Calculated properties

We ran SevenNet-l3i5 (machine-learned potential) on Nd₃Tl (space group Pm-3m) and found that its cell volume per atom is 31 Å^3/atom. As measured, it has a volume of 30.03 Å³/atom (diffraction).

We ran DFT-PBEsol on Sr₂TiNbO₆ (space group P4/mmm) (+1.6% biaxial strain parallel to (110)) and found that its cell volume per atom is 13 Å^3/atom.

We ran DFT-PBE on cubic caesium silver indium chloride (under an applied pressure of 0.5 GPa) and found that its cell volume per atom is 30 Å^3/atom. Experimentally, Cs2AgInCl6 (Fm-3m) at ambient pressure has a volume of 28.68 Å³/atom (213 K, diffraction).

When InScO3 (space group C2/m) is calculated with SevenNet-0 (machine-learned potential), the cell volume per atom is 13 Å^3/atom.

When Ca₄ZnO₅ (space group I4/mmm) (uniaxially strained by -1.5% along [001]) is calculated with rigid-ion Morse (force field), the cell volume per atom is 13 Å^3/atom.

When BeZn2S2Te (space group Imm2) is calculated with DFT-PBE, the cell volume per atom is 21 Å^3/atom.

When Cd₅HgSe₃Te₃ (space group Cm) (uniaxially strained by +0.5% along [100]) is calculated with DFT (r2SCAN), the cell volume per atom is 32 Å^3/atom.

We ran DFT-PBEsol on Al₂Sn₂O₇ (space group C2/m) (remark: doubtful: it relaxed to a cell whose proportions differ from the given one's by over 8%) and found that its cell volume per atom is 13 Å^3/atom.

When Cu₄In₃AlO₈ (space group P2/m) (under an applied pressure of 2 GPa) is calculated with DFT (r2SCAN), the cell volume per atom is 13 Å^3/atom.

When PtNi (space group R-3m) is calculated with PET-OMat-S (machine-learned potential), the cell volume per atom is 13 Å^3/atom.

When CaCeCoO4 (space group Aem2) is calculated with DFT (LDA), the cell volume per atom is 11 Å^3/atom.

We ran PET-OMat-S (machine-learned potential) on ScInZn₂Al₂O₈ (space group Pm) (under an applied pressure of 3 GPa) and found that its cell volume per atom is 11 Å^3/atom.

We ran DFT-PBE on Zr₃Ti₄N₇ (space group Immm) (-3% biaxial strain parallel to (100)) and found that its cell volume per atom is 10 Å^3/atom.

When Ho2Co5B4 (space group C2/m) is calculated with DFT-PBE, the cell volume per atom is 12 Å^3/atom.

We ran DFT-PBE on aluminum orthophosphate (AlPO₄) (space group I-4) and found that its cell volume per atom is 16 Å^3/atom. Measurements on AlPO4 (P3121) find a volume of 12.86 Å³/atom (diffraction).

We ran DFT (LDA) on Sr₃CrN₃ (space group P6₃/m) (under an applied pressure of 5 GPa) and found that its cell volume per atom is 17 Å^3/atom.